DFT results

Pb3Sn3S2Se4 in P-3m1 by HSE06 → average volume per atom 28 Å³/atom
rhombohedral CdNiF₆ in R-3, No. 148, +1% uniaxial strain along [0001] by HSE06 → average volume per atom 13 Å³/atom
Ba2N in R-3m by vdW-DF3-opt2 → average volume per atom 34 Å³/atom [observed: volume 35.03 Å³/atom (293 K, diffraction)]
alpha-TeVO₄ by r²SCAN → average volume per atom 13 Å³/atom [observed: volume 13.41 Å³/atom (diffraction)]
tetragonal NiCoY₂ in P4/mmm, No. 123 by HSE06 → average volume per atom 20 Å³/atom
triclinic AlIn₅As₂P₄ in P1, No. 1 by PET-OMAD-S+D3(BJ) (machine-learned potential) → average volume per atom 25 Å³/atom
triclinic Cd₄Mg₄Te₃SSe₄ in P1, No. 1 by r²SCAN → average volume per atom 24 Å³/atom
Nb3W in Immm by PBEsol → average volume per atom 17 Å³/atom
PdAu5In2 in Pmm2 by r²SCAN → average volume per atom 18 Å³/atom
rhombohedral AlSrB₂O₆ in R-3, No. 148 by MACE-MPA-0 (machine-learned potential) → average volume per atom 11 Å³/atom
tetragonal Au₅AgPd₂Hf₄ in I4mm, No. 107, I4mm order with 40% unlike pairs by PBEsol → average volume per atom 17 Å³/atom
orthorhombic Hf₂TiWAlN₅ in Imm2, No. 44, +2% uniaxial strain along [010] by PET-OMat-S (machine-learned potential) → average volume per atom 11 Å³/atom